DFT results

compound & space group & system & functional & remark & result & observed \\
\hline
NiAs-type AlAs & P6₃/mmc & +2% uniaxial strain parallel to [0001] & DFT (r2SCAN) & - & volume 18.2 Å³ per atom & unstrained AlAs (F-43m): volume = 22.67 Å³/atom (diffraction) \\
fluorite-type CoSi₂ & Fm3̄m & sheared by +6.75% between the [110] and [001] axes & DFT (LDA) & - & theoretical E_gap 0.00 eV & - \\
NaGeP & P63mc & - & AM05 & - & electron effective mass m* 0.27 m0 & - \\
VSbO₅ & C2/c & - & hybrid DFT (HSE06) & - & theoretical direct band gap 3.615 eV & - \\
Hf₂CuGa & Fm3̄m & - & PET-MAD-S 1.6 (machine-learned potential) & - & minimum optical phonon frequency ω_min at the Γ point (imaginary modes negative) 112.6 1/cm & - \\
CuAlTe2 & P-4m2 & - & N12-SX & - & theoretical direct band gap 1.733 eV & CuAlTe2 (I-42d): band gap = 2.06 eV (approximate) \\
V₂Pt & Fmmm & - & HISS & - & minimum optical phonon frequency ω_min at the Γ point (imaginary modes negative) 126.6 1/cm & - \\
Ca4Bi2O & I4/mmm & +6.75% shear strain between [001] and [110] & DFT-PBEsol & - & ΔE vs. the undeformed cell 9.129 meV atom⁻¹; shearing stress 1.716 GPa & - \\
Rb₂LiBi & Cmcm & - & DFT (r2SCAN) & - & mass density 3.864 g/cm^3; ⟨d_NN⟩ 3.262 Å; lattice parameter a 11.24 Å; lattice parameter b 8.938 Å; c-axis lattice parameter 6.621 Å; mean bond length between the Li site and its 2 nearest neighbours 2.754 Å & - \\
SnGeSe4 & C2/m & -1.5% biaxial strain in the (100) plane & DFT (LDA) & - & theoretical E_gap 0.00 eV & - \\
Zn₂GeO₄ & I4̄2m & - & hybrid DFT (HSE06) & - & theoretical direct band gap 4.020 eV & Zn2GeO4 (R-3): band gap = 4.68 eV \\
Ti4Fe & I4/m & at 6 GPa & EAM (force field) & - & volume 15.4 Å³ per atom & - \\
Fr₅HCl₄ & I4/m & - & DFT-PBEsol & doubtful & hole conductivity effective mass (directional harmonic mean) 2.090 m0 & - \\
Fr₂CuAgTiTe₄ & C222 & - & DFT-PBEsol & - & enthalpy of formation -0.68 eV/atom & - \\
CaNiAuSi₂ & I4̄m2 & - & PET-OMat-S (machine-learned potential) & without LO-TO splitting & ω_max(Γ) 403 1/cm & - \\
PdPt3Ag2Ga2 & I4mm & - & r²SCAN+SOC & - & volume 15.3 Å³ per atom & - \\